Simulation summary

With DFT-PBEsol, we obtain for Mn2Co2N [#65] a unit-cell edge length a of 5.639 Å, a unit cell dimension b of 6.387 Å and a cell parameter along the c axis of 2.753 Å.
Calculations on ScGe2SbS5 [#156] with revTPSS (remark: doubtful) yield a conduction-band effective mass of 0.72 m_0.
Calculations on HfTaNbC3 [#44] with r2SCAN+SOC yield a near-Fermi-level density of states (DOS, window half-width ≈ 0.2 eV) of 0.280 states/eV per atom.
With DFT (r2SCAN), we obtain for a HfPdSi(001) slab [#62] (3.8 Å film) an E_surf of 2.3 J m-2.
Calculations on an ultrathin sheet of Mo4S3Te5 [#6] (1 layer) with PBE+D3(BJ) yield a near-Fermi-level density of states (DOS, window half-width ≈ 0.2 eV) of 0.304 states/eV per atom.
Calculations on Li2VAlO4 [#59] with hybrid DFT (HSE06) yield a highest spin magnetic moment among all atomic sites of 1.464 μB.
With DFT-PBE, we obtain for the neutral germanium self-interstitial in 6H-germanium carbide (36-atom cell) a max. displacement of host atoms of 2.225 Å.
Calculations on the (010) surface of Ta2VC3 [Immm] (6.5 Å film) with DFT (r2SCAN) yield a near-Fermi-level density of states (DOS, window half-width ≈ 0.2 eV) of 0.440 states/eV per atom.
Calculations on NbWSe3S [#8] with GFN1-xTB (tight binding) yield an atomic volume of 17 Å3/atom.
With DFT-PBE, we obtain for a thin (001)-oriented layer of platinum (about 10 Å thick, with Rh for the outermost Pt) a mean nearest-neighbour (NN) spacing of 2.712 Å, a height difference Δz between the highest and lowest atoms of 7.668 Å and a nearest-neighbor distance between a substituted site and the rest of the film of 2.689 Å.
With optB88-vdW, we obtain for the (110) surface of Ca3BN3 [P4/mmm] (12.6 Å film) a CBM depth below vacuum of 1.8 eV.
Calculations on the (010) surface of Ni2GeSi [Pmn21] (10.8 Å film) with SevenNet-0 (machine-learned potential) yield an E_surf of 1.3 J m-2.
Calculations on a neutral vacancy on the silicon sublattice in GeSi3 [#148] (32-atom cell) with DFT-PBEsol yield a near-Fermi-level density of states (DOS, window half-width ≈ 0.4 eV) of 0.193 states/eV per atom.
With DFT-PBE, we obtain for hafnium on the scandium site in ScTaB4 [#47] (1 in 4) a unit-cell edge length a of 3.103 Å, a unit cell dimension b of 3.399 Å, a cell parameter along the c axis of 5.386 Å, a doped-site bond distance d_avg, averaged over the 12 nearest neighbours of 2.480 Å and a volumetric strain based on volume per atom of 0.258 %.
With r2SCAN+D4, we obtain for cubic gallium nitride a computed widest band gap in the vicinity of the Fermi level of 2.169 eV and a computed ε(lowest unoccupied) − ε(highest occupied) of 2.169 eV. When GaN (F-43m) is measured, the band gap is 3.3 eV (cubic).
Calculations on orthorhombic platinum silicide [#62] with DFT (r2SCAN) yield a near-Fermi-level density of states (DOS, window half-width ≈ 0.4 eV) of 0.236 states/eV per atom.
With PET-MAD-S 1.6 (machine-learned potential), we obtain for a neutral vacancy on the aluminum sublattice in MgAl2S2Se2 [#109] (28-atom cell, from the pure elements) a formation energy E_f of 5.6 eV.
Calculations on Al4GaB7N12 [#156] with HSEsol yield a computed Eg of 4.0 eV.
With PW91, we obtain for a zirconium titanate(100) slab [#51] (9.7 Å film) a computed lowest direct bandgap of 2.644 eV. In experiments on bulk ZrTiO4 (alloy, Pbcn), the band gap is 3.65 eV (diffuse reflectance at room temperature).
Calculations on a MoFe3(0001) slab [#194] (4.0 Å film) with DFT-PBEsol yield a near-Fermi-level density of states (DOS, window half-width ≈ 0.2 eV) of 1.506 states/eV per atom, a spin polarisation of the electronic states near the Fermi level of 25.14 % and a highest spin magnetic moment among all atomic sites of 0.299 μB.
With DFT-PBEsol, we obtain for gallium on the silicon site in zinc-blende SiGe (3.7% Ga) a unit-cell edge length a of 5.562 Å, a doped-site bond distance d_avg, averaged over the 4 nearest neighbours of 2.425 Å and a volumetric strain based on volume per atom of 0.264 %.
With DFT-PBE, we obtain for Mn substituting for Ni in CuAl2-type Ta2Ni [I4/mcm] (1 in 8) a near-Fermi-level density of states (DOS, window half-width ≈ 0.4 eV) of 0.923 states/eV per atom.
Calculations on a KInTe2(101) slab [#140] (5.7 Å film) with DFT-PBE yield an ionization energy of 4.5 eV.
Calculations on RbCd4As3 [#166] with DFT-PBEsol yield a near-Fermi-level density of states (DOS, window half-width ≈ 0.4 eV) of 0.082 states/eV per atom.